Calculated properties

Crystal, Space group, Case, observed, Method, Cell volume per atom [Å3/atom]
AuBC4N4, P-43m, -, -, OFR2, 18.2
YNbN2, P63/mmc, +4.5% biaxial strain in the (0001) plane, -, DFT (r2SCAN), 13.0
δ-AuSn, P63/mmc, -2.4% biaxial strain in the (0001) plane, unstrained AuSn (P63/mmc): volume 22.35 Å³/atom (diffraction), PET-OMat-S (machine-learned potential), 23.2
CNiTi, P-62m, -, -, r²SCAN+rVV10, 9.6
Al3NbNiW, R3m, -, -, DFT (PBEsol), 14.0
AuBaSn, P63/mmc, -, -, DFT (r2SCAN), 32.1
Al2Ga3InSb6, Pmm2, -, -, DFT (PBEsol), 29.8
ordered In0.6Al0.4P, I-4m2, -, -, rev-vdW-DF2, 23.7
Cu2HgPbSe2Te2, Fmm2, -, -, DFT (r2SCAN), 28.3
LaScSi, P4/nmm, -, -, optB86b-vdW, 24.6
Al9Mo2Nb, Fmmm, -, -, DFT (PBEsol), 15.1
HfSSe, P-3m1, -, -, r²SCAN+rVV10, 23.8